Crystal & Symmetry & Case & Functional & Cell volume per atom [Å3/atom] & experiment \\
\hline
Al$_3$Co & No. 221 & - & SevenNet-l3i5 (machine-learned potential) & 14 & - \\
PTaO$_4$ & No. 65 & - & PBE & 11 & - \\
NaP & P4/mmm & - & PBEsol & 17 & NaP (P212121): volume = 21.60 Å³/atom (diffraction) \\
ZrNb$_3$O$_8$ & No. 65 & - & PBEsol & 10 & - \\
Ag$_2$LaLi & No. 123 & - & PBEsol & 22 & - \\
AlB$_5$P$_6$ & No. 38 & at 3 GPa & r²SCAN+rVV10 & 16 & - \\
Si3Ge2Sn & P3m1 & +1.5% uniaxial strain along [1-100] & PBEsol & 23 & - \\
ferroelectric lithium tantalate & - & - & PBEsol & 11 & volume = 10.57 Å³/atom (293 K, diffraction) \\
WMo & Ama2 & - & SevenNet-l3i5 (machine-learned potential) & 16 & - \\
W5MoN6 & P-6m2 & - & PBE & 10 & - \\
TaHfSi & No. 62 & - & AM05 & 17 & - \\
AlGa$_2$InP$_4$ & No. 8 & +1% biaxial strain in the (010) plane & PBE & 22 & - \\